Computed values

B2 PdIn was studied in PET-MAD-S 1.6 (machine-learned potential) (remark: without LO-TO splitting), where its highest-frequency Γ mode without LO–TO splitting equals 133 1/cm.

Within PBEsol, ordered Ga0.5Al0.5As0.5Sb0.5 (Pmm2) (at the lattice parameters of GaAlPSb) (remark: without LO-TO splitting) is found to have a highest-frequency Γ mode without LO–TO splitting of 365 1/cm.

Within SevenNet-0 (machine-learned potential), KCuVN2 (P-4m2) (remark: without LO-TO splitting) is found to have a highest-frequency Γ mode without LO–TO splitting of 389 1/cm.

Within PBEsol, K2PdC2 (P-3m1) (at the lattice parameters of Rb2PdC2) (remark: without LO-TO splitting) is found to have a highest-frequency Γ mode without LO–TO splitting of 1824 1/cm. As measured, unstrained K2PdC2 (P-3m1) has a highest zone-centre phonon of 1850 cm⁻¹ (powder, Raman).

Within SevenNet-l3i5 (machine-learned potential), Sn2TiZrO6 (P4/mmm) (remark: without LO-TO splitting) is found to have a highest-frequency Γ mode without LO–TO splitting of 793 1/cm.

Within PET-OMat-S+D3(BJ) (machine-learned potential), Si3Ge3N8 (R3) (remark: without LO-TO splitting) is found to have a highest-frequency Γ mode without LO–TO splitting of 901 1/cm.

AgReS4 (I4_1/amd) was studied in PBE (remark: without LO-TO splitting), where its highest-frequency Γ mode without LO–TO splitting equals 517 1/cm.

ordered Al0.75Ga0.25N (Pm-3m) (at 12 GPa) was studied in PBEsol (remark: without LO-TO splitting), where its highest-frequency Γ mode without LO–TO splitting equals 719 1/cm.

Within PBE, a two-dimensional (2D) nanosheet of GaN (remark: without LO-TO splitting) is found to have a highest-frequency Γ mode without LO–TO splitting of 706 1/cm.

Within PBEsol, zinc blende HgSe (F-43m) (ε_biax = +2.4% in the (111) plane) (remark: without LO-TO splitting) is found to have a highest-frequency Γ mode without LO–TO splitting of 121 1/cm. In experiments on unstrained HgSe (F-43m), the highest zone-centre phonon is 133 cm⁻¹ (90 K, Raman scattering).

Within PBEsol, NaNbO3 (Amm2) (remark: without LO-TO splitting) is found to have a highest-frequency Γ mode without LO–TO splitting of 627 1/cm.

Within MACE-MPA-0 (machine-learned potential), IrNiSi2 (Pm) (remark: without LO-TO splitting) is found to have a highest-frequency Γ mode without LO–TO splitting of 415 1/cm.